Computed values

HSE06 run on alpha-WP2(110) surface, 8.7 Å slab finished: theoretical band gap = 0.0 eV; vs experiment: bulk WP2 (Cmc21): band gap = 0 eV (a metal, no gap)
HSE06 run on Ti2Pd3(110) surface (Cmcm), 17.8 Å slab finished: theoretical band gap = 0.0 eV
HSEsol run on CaC2N2S2 (C2/c) finished: theoretical band gap = 4.5 eV
HSEsol run on Au3Al2 (Pnma) finished: theoretical band gap = 0.0 eV